DFT results

Formula	Symmetry	Case	observed	Theory	Remark	Result
AlLaLi₂O₄	I4̄2m	under biaxial strain of +2.4% in the (110) plane	-	PBEsol	-	energy relative to the unstrained structure 6.252 meV per atom; half-trace of the in-plane stress tensor (compression negative) 3.587 GPa
rutile SnO₂	-	under 4.5 GPa	SnO2 (rutile, P42/mnm) at ambient pressure: highest zone-centre phonon = 779.2 cm⁻¹ (powder, Raman)	HSE06	without LO-TO splitting	top zone-centre optical mode 802 cm^-1